Simulation summary

According to HSE, Sc$_3$IrRuTl (space group I4/mmm, No. 139) has a theoretical band gap of 0.00 eV.

At the HSE06+D3(BJ) level, C$_4$O$_6$ (space group P2$_1$/c, No. 14) shows a theoretical smallest direct gap of 5.051 eV.

According to r2SCAN+rVV10, Hf2TiSe6 (space group R-3) (remark: doubtful: it includes the strain energy of another functional's geometry) has a formation energy of -1.46 eV/atom.

According to r²SCAN, Ga$_2$O$_3$ (space group R-3, No. 148) has a lattice constant a of 5.024 Å, a lattice constant c of 13.85 Å, a density of 6.169 g/cm³, a mean distance to the nearest neighbour of 1.910 Å, a shortest distance from Ga to its first shell of neighbours of 1.889 Å and a longest distance from Ga to its first shell of neighbours of 1.991 Å. Experiment gives Ga2O3 (α (corundum), R-3c) a density of 6.4762 g/cm³ (297 K, X-ray density).

At the SCAN level, ordered Cs$_2$CdSn$_{0.5}$Si$_{0.5}$ (space group Amm2, No. 38) shows a theoretical smallest direct gap of 0.423 eV.

According to HSE, CSi3 (space group R-3m) has a density of states within about 0.2 eV of the Fermi level of 0.130 states/eV per atom.

At the GGA-PBEsol level, CuYGe (space group P6$_3$mc, No. 186) (fixed CuYSn cell) shows a mean distance to the nearest neighbour of 2.752 Å and a mean distance from the Ge site to its 10 nearest neighbours of 2.990 Å.

According to r2SCAN+D4, NaLiSrSiO$_4$ (space group I-4, No. 82) (-2% equibiaxial strain in (001)) has a lowest optical phonon at the zone centre (negative if imaginary) of 149.4 cm⁻¹, a mean electronic relative permittivity of 2.817, a long-wavelength refractive index (mean over directions) of 1.678 and a birefringence (extraordinary less ordinary index) of 0.019.

According to PET-OMat-S (machine-learned potential), Au$_2$InSnSb$_2$ (space group R3m, No. 160) (remark: without LO-TO splitting) has a highest zone-center phonon of 117 cm-1.

At the optB86b-vdW level, AgCuBi (space group I4mm, No. 107) shows a formation energy of 0.19 eV/atom.

According to DD-r2SCANH, Sc2S3 (space group C2/m) has a theoretical smallest direct gap of 2.533 eV. Experimentally, Sc2S3 (Fddd) has an optical gap of 2.53 eV (at an unstated temperature, by diffuse reflectance, on a powder).

At the DSH level, MgZn$_2$Se$_3$ (space group Cmc2$_1$, No. 36) (fixed MgZn$_2$S$_3$ cell) shows a theoretical band gap of 4.28 eV.

At the HSE level, Ra$_2$SeF$_2$ (space group I4/mmm, No. 139) shows a theoretical band gap of 3.62 eV.

At the r²SCAN level, BaAu2SiSe4 (space group I222) shows a volume of 27.8 Å³/atom.

At the r²SCAN level, Pb3MgSe4 (space group R-3m) shows a hole mass (harmonic mean over directions) of 0.178 m_e.

At the r²SCAN level, LaRhAs (space group I4$_1$md, No. 109) shows a volume of 22.0 Å³/atom. Experimentally, LaRhAs (I41md) has a volume of 21.84 Å³/atom (diffraction).

According to PET-OMat-S (machine-learned potential), Cd$_5$ZnTe$_2$S$_2$Se$_2$ (space group Cm, No. 8) has a formation energy of -0.56 eV/atom.

At the r²SCAN level, Ir$_5$Pt (space group Cmmm, No. 65) (+1% equibiaxial strain in (001)) shows a lowest optical phonon at the zone centre (negative if imaginary) of 99.02 cm⁻¹.

According to r2SCAN+D3(BJ), ordered Al$_{0.25}$Ga$_{0.75}$OF (space group P3m1, No. 156) has a static dielectric constant of 9.5.

According to WC, YCu$_2$Al$_3$ (space group P6/mmm, No. 191) (under +1.5% shear between [0001] and [11-20]) has a density of states within about 0.2 eV of the Fermi level of 0.267 states/eV per atom.

According to r²SCAN, MgLu$_2$SiO$_6$ (space group R-3, No. 148) has a density of 8.209 g/cm³, a mean distance to the nearest neighbour of 1.889 Å, a lattice constant a of 5.282 Å, a lattice constant c of 12.52 Å and a mean distance from the Lu site to its 3 nearest neighbours of 2.184 Å.

At the PET-OMat-S (machine-learned potential) level, HfAuGa (space group F-43m, No. 216) shows a lowest optical phonon at the zone centre (negative if imaginary) of 151.4 cm⁻¹.

At the GGA-PBEsol level, BaSrPdGa (space group R3m) shows an elastic constant C13 of 10.10 GPa, an elastic constant C33 of 20.41 GPa, an elastic constant C44 of 3.72 GPa, a Drude plasma energy (mean over directions) of 3.344 eV, a Drude plasma energy (in the basal plane) of 3.601 eV and a resistivity times mean free path, ρλ (mean over directions) of 18.34 10⁻¹⁶ Ω m².

According to r²SCAN, WO$_3$ (space group P2$_1$/c, No. 14) (under +1.2% shear between [001] and [010]) has a longest distance from O to its first shell of neighbours of 2.005 Å.